First-principles data

BiGaO3 (space group Cm) by MACE-MPA-0 (machine-learned potential) -> volume 14 Å³ per atom
c-boron monophosphide by PBEsol+D3(BJ) (remark: without LO-TO splitting) -> top optical phonon 828 cm⁻¹ [expt.: highest zone-centre phonon 794 cm⁻¹ (zinc blende, 300 K, Raman scattering)]
Ti2AgCuAl2 (space group P-6m2) by r²SCAN -> energy of formation -0.2 eV per atom
AuInSTe (space group Cc) by MACE-MPA-0 (machine-learned potential) -> lowest optical phonon at the zone centre (negative if imaginary) 18.40 cm⁻¹
Ti8Fe2ZnCd (space group I4/mmm), uniaxial strain ε = +1.5% along [001] by HSE06 -> volume 16 Å³ per atom
Eu4Sb2O (space group I4/mmm) by MACE-MPA-0 (machine-learned potential) -> energy of formation -1.6 eV per atom
silicon(IV) oxide (SiO2) (space group I-4) by rigid-ion Morse (force field) (remark: doubtful) -> volume 16 Å³ per atom [expt.: SiO2 (P3121): volume 12.58 Å³/atom (diffraction)]
Sn5S2Se2Te (space group R3m), -2.4% biaxial strain in the (10-10) plane by r²SCAN (remark: doubtful: the cell's symmetry or starting geometry may have kept it from a lower structure) -> lattice constant a 4.244 Å, density 5.862 g/cm³, mean distance to the nearest neighbour 2.948 Å, shortest distance from Sn to its first shell of neighbours 2.896 Å, longest distance from Sn to its first shell of neighbours 3.141 Å, strain normal to the (10-10) plane 1.236 %
AuPS2 (space group Pm), +1% biaxial strain in the (100) plane by rev-vdW-DF2 -> theoretical smallest direct gap 0.580 eV
Au5Sn (space group R32), +1.5% uniaxial strain along [0001] by r²SCAN -> density of states within about 0.2 eV of the Fermi level 0.260 states/eV per atom
In2ZrF6 (space group P-3m1), -3.6% isotropic strain within the (0001) plane by HSE06+BSE -> binding energy of the lowest direct exciton 0.667 eV, energy of the lowest bright exciton 3.493 eV, refractive index at 589 nm with excitons 2.281
MgPt3 (space group Fmmm) by PBEsol -> volume 15 Å³ per atom [expt.: MgPt3 (P4/mmm): volume 14.00 Å³/atom (diffraction)]
ScTiFe2Re2 (space group Imm2) by r2SCAN+rVV10 (remark: doubtful: the cell and its end members may not have kept one structure) -> energy of mixing from ScTiFe4 and ScTiRe4 in the F-43m structure 47.01 meV/atom
Au3Al2 (space group I4/mmm) by r2SCAN+rVV10 -> density of states within about 0.2 eV of the Fermi level 0.251 states/eV per atom
pyrite platinum diphosphide by PET-OMAD-S (machine-learned potential) -> longitudinal speed of sound in a polycrystal 5.726 km/s, transverse speed of sound in a polycrystal 3.270 km/s, elastic Debye temperature 434.9 K
Ca2BeN2 (space group I4/mmm) by r²SCAN -> lowest optical phonon at the zone centre (negative if imaginary) 172.5 cm⁻¹, mean electronic relative permittivity 5.056, long-wavelength refractive index (mean over directions) 2.249